Simulation summary

compound, space group, system, functional, remark, result, observed
C2SiZr, R3m, -, DFT-PBEsol, doubtful: the cell is unstable against strain in DFT, elastic constant C11 283.1 GPa; elastic constant C12 93.63 GPa; elastic constant C13 96.89 GPa; elastic constant C33 362.5 GPa; elastic constant C44 -18.34 GPa, -
TaNb4N5, Amm2, +2.4% biaxial strain in the (010) plane, MACE-MPA-0 (machine-learned potential), -, volume 11.2 Å³/atom, -
InN, P-6m2, -, DFT-PBE, -, density of states within about 0.2 eV of the Fermi level 0.202 states/eV per atom; mean Fermi velocity 4.042 10⁵ m/s; energy relative to the wurtzite structure 574.8 meV/atom, -
CaO9Pb2Ta3, P4/mmm, under biaxial strain of +1% in the (001) plane, PET-MAD-S 1.6 (machine-learned potential), -, volume 13.4 Å³/atom, -
GaSbTl6, P-6m2, -, LDA+SOC, doubtful: it includes the strain energy of another functional's geometry, formation energy 0.14 eV/atom, -
MoO6W, Pmm2, under biaxial strain of -4.5% in the (001) plane, DFT-PBEsol, -, volume 13.7 Å³/atom, -
Hf2O8TiZr, Pmm2, under biaxial strain of +1% in the (001) plane, DFT-PBE, -, "hole mass (harmonic mean over directions) 2.721 m_e; energy relative to the unstrained cell 1.168 meV/atom; mean in-plane stress, positive in tension 0.981 GPa", -
AcN, P6_3mc, "+1.5% biaxial strain in (0001), no Poisson relaxation", DFT (LDA), -, density of states within about 0.2 eV of the Fermi level 0.073 states/eV per atom, -
CaO2Sr, R-3m, under 6 GPa, HSE06@PBE, -, computed band gap 5.19 eV, -
FeRuSe4, P2/m, -, PBEsol+U, -, lowest optical phonon at the zone centre (negative if imaginary) 133.2 cm⁻¹, -
MoTe4W, P-6m2, under 3 GPa, rev-vdW-DF2, -, change in volume -6.164 %, -
O6Si2Ti, C222, under biaxial strain of +1.5% in the (001) plane, DFT-PBEsol, -, lattice constant a 5.233 Å; lattice constant b 9.575 Å; lattice constant c 5.714 Å; density 2.320 g/cm³; mean distance to the nearest neighbour 1.647 Å; shortest distance from Ti to its first shell of neighbours 1.805 Å, -
WC-type NNb, P-6m2, "+2% biaxial strain in (0001), no Poisson relaxation", DFT-PBEsol, -, computed band gap 0.00 eV, "unstrained NNb (Fm-3m): band gap 0 eV (a metal, no gap)"
AsNb2P, Imm2, -, DFT-PBE, without LO-TO splitting, highest zone-center phonon 366 cm-1, -
Mn3Ni3O8, R-3m, -, PBE+U, -, magnetic moment 1.21 μB/atom, -
Te3MoO12, R-3, +1% biaxial strain in the (0001) plane, DFT-PBE, -, strain normal to the (0001) plane -0.710 %, -
AlGaN2, Pmn2_1, under biaxial strain of -3% in the (100) plane, MACE-MPA-0 (machine-learned potential), -, "energy relative to the unstrained cell 21.67 meV/atom; mean in-plane stress, positive in tension -10.17 GPa", -
GeSi5, I-4m2, -, HSE06@PBE, -, computed band gap 1.08 eV, -
Ga5InP6, P3m1, -, PET-OMat-S (machine-learned potential), -, shear modulus (Hill average) 43.78 GPa; Young's modulus (Hill average) 109.3 GPa; elastic constant C11 133.7 GPa; elastic constant C12 47.79 GPa; elastic constant C13 31.90 GPa; elastic constant C33 161.9 GPa, -
Co3Pb2S2, R-3m, -, SevenNet-l3i5 (machine-learned potential), -, volume 17.2 Å³/atom, -
Co2NiRu2Si10, R3m, -, SevenNet-0 (machine-learned potential), -, volume 13.8 Å³/atom, -
GeSi7, C2/m, under biaxial strain of -0.75% in the (010) plane, DFT-r2SCAN, -, lattice constant a 25.13 Å; lattice constant b 3.880 Å; lattice constant c 6.645 Å; density 2.771 g/cm³; mean distance to the nearest neighbour 2.345 Å; shortest distance from Ge to its first shell of neighbours 2.380 Å, -
Sb2Te3, -, "two-dimensional structure, uniaxial ΔL/L_0 = +1% along the in-plane direction orthogonal to a shortest lattice vector", PET-OMAD-S (machine-learned potential), -, "energy relative to the unstrained cell 0.164 meV/atom; uniaxial stress, positive in tension 0.121 N/m", -
Ga3InSe4, P3m1, -, PBEsol+D3(BJ), -, electron effective mass 0.08 m_e, -
YSc2N3, P-3m1, -, MACE-MPA-0+D3(BJ) (machine-learned potential), -, formation energy -2.00 eV/atom, -
Li2MnO8V3, R3m, -, PET-OMat-S (machine-learned potential), -, bulk modulus 113 GPa, -
Ag3Cd8Gd2, I-42m, -, PBE+U, -, magnetic moment 0.00 μB/atom, -
AlGaY, Cmcm, -, DFT-PBEsol, -, formation energy -0.60 eV/atom, -
La5Sb3, P63/mcm, -, DFT-PBEsol, doubtful, density of states within about 0.4 eV of the Fermi level 1.047 states/eV per atom, -
L10 MnPt, -, -, DFT-PBE, "doubtful: the run may have ended in a false, metastable or unconverged electronic or spin state", density of states within about 0.4 eV of the Fermi level 0.494 states/eV per atom; largest spin moment on one atom 3.904 μB, "ordered moment 4.3 μB (tetragonal, for Mn, 290 K)"
C4Ge4Si7Sn, P3m1, -, DFT-PBEsol, -, lattice constant a 3.245 Å; lattice constant c 26.75 Å; density 4.449 g/cm³; mean distance to the nearest neighbour 2.103 Å, -
BaO6SrTi2, Cm, under biaxial strain of +2% in the (001) plane, GLLB-SC, -, computed smallest direct gap 4.597 eV, "BaO6SrTi2 (alloy, Pm-3m): smallest direct gap 3.96 eV (film, optical transmittance)"